At the DFT (r2SCAN) level, ordered Ba0.25Ca0.75S (Cmmm, No. 65) shows an atomic volume of 25.7 Å^3/atom. At the DFT (r2SCAN) level, Mg2AgF5 (Cmcm, No. 63) shows an atomic volume of 12.4 Å^3/atom. At the hybrid DFT (HSE06) level, YScCTe (P6_3mc, No. 186) (on the lattice of YScCSe) shows a calculated bandgap of 0.00 eV. At the DFT (r2SCAN) level, ordered Mg0.25Hg0.5Zn0.25Te (R3m, No. 160) (R3m order with 20% unlike pairs) shows an atomic volume of 33.3 Å^3/atom. According to PET-OMat-S (machine-learned potential), LuCoF5 (C2/c, No. 15) has a lowest optical phonon frequency at Γ (imaginary shown as negative) of 63.29 cm-1. According to DFT (r2SCAN), La2NiSb (Pnma, No. 62) (-2% uniaxial strain along [001]) has a lattice parameter a of 8.320 Å, a length of lattice vector b of 4.619 Å, a c lattice constant of 11.51 Å, a calculated density of 6.884 g/cm³, a mean nearest-neighbour distance of 2.716 Å and a distance from lanthanum to the closest atom in its first coordination shell of 2.651 Å. In experiments on La2NiSb (Pnma), a = 8.256, b = 4.522, c = 11.955 Å (powder and single-crystal X-ray diffraction, on the paper's own axes). At the DFT (LDA) level, ordered Ga0.5Al0.5P0.25Sb0.75 (C2, No. 5) (on the lattice of Ga2Al2AsSb3) shows a calculated bandgap of 0.54 eV. At the DFT-PBEsol level, LiAl2B6 (P6/mmm, No. 191) shows a lowest optical phonon frequency at Γ (imaginary shown as negative) of 270.5 cm-1. At the HSEsol level, Sr3Au2Sn3Pb (P1, No. 1) (Cm order with 33% unlike pairs) shows a calculated bandgap of 0.00 eV. At the optB88-vdW level, Cs2SeI6 (Fm-3m, No. 225) shows an electron effective mass of 0.26 m_0. At the RS-DDH level, ordered Zn0.5Cd0.5Te (P-4m2, No. 115) (-1.5% uniaxial strain along [110]) shows a calculated minimum vertical band gap of 1.533 eV. According to DFT-PBEsol, Cd2LaNi (Cmcm, No. 63) (+0.75% uniaxial strain along [010]) has an atomic volume of 20.9 Å^3/atom. According to MACE-MPA-0 (machine-learned potential), CrNi6Sb (P4/mmm) has a lowest optical phonon frequency at Γ (imaginary shown as negative) of 103.3 cm-1. At the hybrid DFT (HSE06) level, Sc4PtPd2Zn (R-3m, No. 166) (remark: without LO-TO splitting) shows an ω_max(Γ) of 247 cm-1. At the DFT (r2SCAN) level, CuAlSnSe4 (Imma) shows a formation energy per atom of -0.60 eV per atom. At the BEEF-vdW level, AuAgSn4 (I-4m2) shows an average DOS within approximately ±0.2 eV of the Fermi level of 0.523 states/eV per atom. At the DFT-PBEsol level, In7Pb5 (Pmm2, No. 25) (+2.25% biaxial strain in the (001) plane, other dimensions held) shows an average DOS within approximately ±0.4 eV of the Fermi level of 0.484 states/eV per atom and an avg. in-plane stress (+ = tension) of 1.951 GPa. According to r²SCAN+D3(BJ), TaMo3S7Te (P3m1) (+2.25% shear strain between [11-20] and [1-100]) has a mean nearest-neighbour distance of 2.437 Å, a distance from molybdenum to the closest atom in its first coordination shell of 2.384 Å and a largest Mo–ligand distance in the first coordination shell of 2.431 Å. According to DFT-PBEsol, WAs2 (tungsten diarsenide) (Pa-3, No. 205) has a formation energy per atom of 0.58 eV per atom. According to OFR2, A15 Nb3Si (Pm-3n, No. 223) (-2.25% biaxial strain in the (001) plane, other dimensions held) has a calculated bandgap of 0.00 eV. In experiments on unstrained Nb3Si (A15, Pm-3n), the band gap is 0 eV (a metal, no gap). According to DFT (r2SCAN), PbRhF6 (R-3) (on the lattice of SnRhF6) has a mean nearest-neighbour distance of 1.984 Å and an average of the 6 shortest interatomic distances from the Pb site of 2.434 Å. At the DFT-PBEsol level, IrCo3Ni (Imm2, No. 44) (+2% biaxial strain in the (010) plane) shows a largest Ni–ligand distance in the first coordination shell of 2.604 Å and an out-of-plane strain normal to (010) of -2.222 %. At the MACE-MPA-0 (machine-learned potential) level, MnFe3B4 (Pmm2, No. 25) shows an atomic volume of 7.8 Å^3/atom. At the DFT (r2SCAN) level, LiLa2FeO6 (R-3) (-0.75% uniaxial strain along [0001]) (remark: not the ground state) shows a direction-averaged hole mass m_h (harmonic mean) of 1.402 m_0, a maximum site-projected spin moment of 2.458 μ_B, an energy relative to the unstrained structure of 0.451 meV atom⁻¹ and a uniaxial normal stress (compression negative) of -1.711 GPa. At the r²SCAN+rVV10 level, ZrTeS4 (P2/m, No. 10) (remark: doubtful: it includes the strain energy of another functional's geometry) shows a formation energy per atom of -0.92 eV per atom. At the hybrid DFT (HSE06) level, ordered Cd0.25Hg0.25Zn0.5Te (Pm, No. 6) (+1.2% biaxial strain in the (001) plane) shows a calculated bandgap of 1.10 eV. At the MS-PBEl level, Ta5Sn2C3 (R-3m, No. 166) shows a calculated bandgap of 0.00 eV. At the DFT (r2SCAN) level, W2MoRh (R-3m, No. 166) (on the lattice of W2MoCo) shows a mean nearest-neighbour distance of 2.721 Å and an average of the 12 shortest interatomic distances from the Rh site of 2.722 Å. At the WC level, TiN (titanium(III) nitride) (P-6m2, No. 187) shows a magnetization M of 0.23 μ_B/atom. According to SOGGA, IrRuRh4Ni2Al8 (Imm2, No. 44) has an atomic volume of 12.8 Å^3/atom. At the DFT (r2SCAN) level, InGa2Al3As6 (P3m1, No. 156) (+1.6% uniaxial strain along [11-20], other dimensions held) shows a direction-averaged hole mass m_h (harmonic mean) of 0.254 m_0, an energy relative to the unstrained structure of 2.329 meV atom⁻¹ and a uniaxial normal stress (compression negative) of 2.009 GPa. At the PET-OMat-S (machine-learned potential) level, Zr4PtSi4 (C2/m) (remark: without LO-TO splitting) shows an ω_max(Γ) of 413 cm-1.